formula	space group	system	theory	remark	result	lab value
Cu2ZnSnS4	I-4	Y substituting for Sn, 1 in 4	rev-vdW-DF2	-	computed max. energy gap near E_F 0.336 eV; computed HOMO-LUMO energy gap ΔE_HL 0.000 eV	-
monoclinic LuBiO₄	C2/c, monoclinic	S on the O site (S_O) (3-fold site), sublattice concentration 1/16	LDA	-	computed max. energy gap near E_F 2.592 eV; computed HOMO-LUMO energy gap ΔE_HL 0.432 eV	-
chalcopyrite ZnSnP₂	I4̄2d, tetragonal	-	LDA	-	computed max. energy gap near E_F 0.693 eV; computed HOMO-LUMO energy gap ΔE_HL 0.693 eV	band gap = 1.45 eV (chalcopyrite, 300 K, direct, undoped)
ScI₃	-	Lu on the Sc site (Lu_Sc) in a sheet, sublattice concentration 1/8	HSE06	-	computed max. energy gap near E_F 3.388 eV; computed HOMO-LUMO energy gap ΔE_HL 3.388 eV	-
orthorhombic MgCuVO₄	Cmcm, orthorhombic	S on the O site (S_O) (4-fold site), sublattice concentration 1/16	r2SCAN+rVV10	-	computed max. energy gap near E_F 1.033 eV; computed HOMO-LUMO energy gap ΔE_HL 1.033 eV	-
LaVO4	P21/c	-	HSEsol	-	computed max. energy gap near E_F 5.216 eV; computed HOMO-LUMO energy gap ΔE_HL 5.216 eV	band gap = 3.5 eV (monoclinic monazite, powder)
hexagonal NaAlPH	P6₃mc, hexagonal	neutral interstitial Cu atom (Cuᵢ), cell size N_atoms = 72	DD-r2SCANH	doubtful: the k-mesh, or the interpolation on it, may be too coarse	computed max. energy gap near E_F 2.843 eV	-
M-type GdTaO4	C2/c	-	CAM-B3LYP	-	computed max. energy gap near E_F 8.810 eV; computed HOMO-LUMO energy gap ΔE_HL 8.810 eV; largest local spin magnetic moment μ_spin 6.936 μB	-
Pb3S2Se	P4/mmm	-	HSE06	-	computed max. energy gap near E_F 0.814 eV; computed HOMO-LUMO energy gap ΔE_HL 0.814 eV	-
rhombohedral BeZn₈Te₉	R3m, rhombohedral	distant dopant pair	HSE06	-	computed max. energy gap near E_F 2.397 eV; computed HOMO-LUMO energy gap ΔE_HL 2.397 eV; pair association energy (negative favors association) -0.060 eV	-
Mg2SnSiN4	P21	neutral N vacancy (site 1 of 4), 32-atom cell	HSE06	-	computed max. energy gap near E_F 1.778 eV; computed HOMO-LUMO energy gap ΔE_HL 0.812 eV; total magnetization of the cell 1 μB; largest local spin magnetic moment μ_spin 0.092 μB	-
trigonal GaAl₃As₄	P3m1, trigonal	neutral vacant As site (Va_As) (site 4 of 8), cell size N_atoms = 64	HSE06	-	computed max. energy gap near E_F 0.496 eV; computed HOMO-LUMO energy gap ΔE_HL 0.000 eV	undoped Ga0.25Al0.75As (alloy, F-43m): band gap = 2.0 eV (300 K, indirect, Schottky barrier photoresponse)
Hg6S5Te	C2	-	HSE06+D3(BJ)	-	computed max. energy gap near E_F 1.349 eV; computed HOMO-LUMO energy gap ΔE_HL 1.349 eV	-
tetragonal AgAlGeSe₄	I4̄, tetragonal	-	DD-RSH-CAM	-	computed max. energy gap near E_F 2.753 eV; computed HOMO-LUMO energy gap ΔE_HL 2.753 eV	AgAlGeSe4 (phase not stated): optical gap = 2.02 eV (298 K)
rhombohedral Sn₂BiSb₃Te₈	R3m, rhombohedral	Si on the Sb site (Si_Sb) (site 1 of 3), 8.33% Si substitution	rev-vdW-DF2	-	computed max. energy gap near E_F 0.234 eV; computed HOMO-LUMO energy gap ΔE_HL 0.000 eV	-
triclinic BiCrS₃	P1̄, triclinic	Pb on the Bi site (Pb_Bi), sublattice concentration 1/6	TASK	doubtful: the moment doesn't fit the electron count, so bands are partly filled on this k-mesh	computed max. energy gap near E_F 0.270 eV; computed HOMO-LUMO energy gap ΔE_HL 0.000 eV	-
trigonal PbCd₂STe₂	P3m1, trigonal	-	RS-DDH	-	computed max. energy gap near E_F 1.668 eV; computed HOMO-LUMO energy gap ΔE_HL 1.668 eV	-
Al4PAs3	Pm	-	HSE06	-	computed max. energy gap near E_F 2.343 eV; computed HOMO-LUMO energy gap ΔE_HL 2.343 eV	-
tetragonal MoOBr₄	I4, tetragonal	-	HSE06	-	computed max. energy gap near E_F 1.217 eV; computed HOMO-LUMO energy gap ΔE_HL 1.217 eV	-
NaCaCoH6	F-43m	-	r2SCAN+rVV10	-	computed max. energy gap near E_F 2.462 eV; computed HOMO-LUMO energy gap ΔE_HL 2.462 eV	-
MgZn3O4	C2/m	-	HSE06	-	computed max. energy gap near E_F 3.152 eV; computed HOMO-LUMO energy gap ΔE_HL 3.152 eV	Mg0.25Zn0.75O (alloy, wurtzite, P63mc): band gap = 3.8 eV (film, 300 K, optical absorption)
monoclinic In₂GaAl₃P₆	C2, monoclinic	Mg on the In site (Mg_In) (site 1 of 2), sublattice concentration 1/6	TM	-	computed max. energy gap near E_F 1.505 eV; computed HOMO-LUMO energy gap ΔE_HL 0.000 eV	-
4H-SiC	P63mc	-	LAK	-	computed max. energy gap near E_F 3.055 eV; computed HOMO-LUMO energy gap ΔE_HL 3.055 eV	band gap = 3.1 eV (4H, 298 K)
orthorhombic SnGe₂Si₇	Imm2, orthorhombic	-	r2SCAN	-	computed max. energy gap near E_F 0.337 eV; computed HOMO-LUMO energy gap ΔE_HL 0.337 eV	-
γ-GaSe	R3m, rhombohedral	Au on the Ga site (Au_Ga) (site 1 of 2), sublattice concentration 1/14	mBEEF	-	computed max. energy gap near E_F 0.813 eV; computed HOMO-LUMO energy gap ΔE_HL 0.245 eV	undoped GaSe (R3m): band gap = 2.0 eV
trigonal Mg₂Cd₃HgTe₆	P3m1, trigonal	-	HSE06	-	computed max. energy gap near E_F 1.284 eV; computed HOMO-LUMO energy gap ΔE_HL 1.284 eV	-
triclinic Ge₂₃Se	P1, triclinic	dopants close together	GFN1-xTB (tight binding)	doubtful	computed max. energy gap near E_F 0.257 eV	-
trigonal SrGeV₂O₈	P3̄, trigonal	neutral vacant O site (Va_O) (1-fold site), cell size N_atoms = 36	PBEsol	-	computed max. energy gap near E_F 2.393 eV; computed HOMO-LUMO energy gap ΔE_HL 0.000 eV	-
tetragonal LiCu₂TaSe₄	P4̄2m, tetragonal	-	DD-PBE0	-	computed max. energy gap near E_F 2.663 eV; computed HOMO-LUMO energy gap ΔE_HL 2.663 eV	-
LiNbO3-type ZnSnO3	R3c	Ag substituting for Sn, 1 in 8	HSE06	doubtful: the run may have ended in a false, metastable or unconverged electronic or spin state	computed max. energy gap near E_F 1.022 eV; computed HOMO-LUMO energy gap ΔE_HL 0.000 eV	undoped ZnSnO3 (R3c): band gap = 3.4 eV
Cu2InGaO4	P-3m1	neutral Cu interstitial, 32-atom cell	PBEsol	-	computed max. energy gap near E_F 0.223 eV; computed HOMO-LUMO energy gap ΔE_HL 0.000 eV	-
Sr2SnO4	P42/ncm	-	r2SCAN+rVV10	-	computed max. energy gap near E_F 3.666 eV; computed HOMO-LUMO energy gap ΔE_HL 3.666 eV	Sr2SnO4 (Cmce): optical gap = 4.6 eV (roughly, at an unstated temperature, by optical absorption)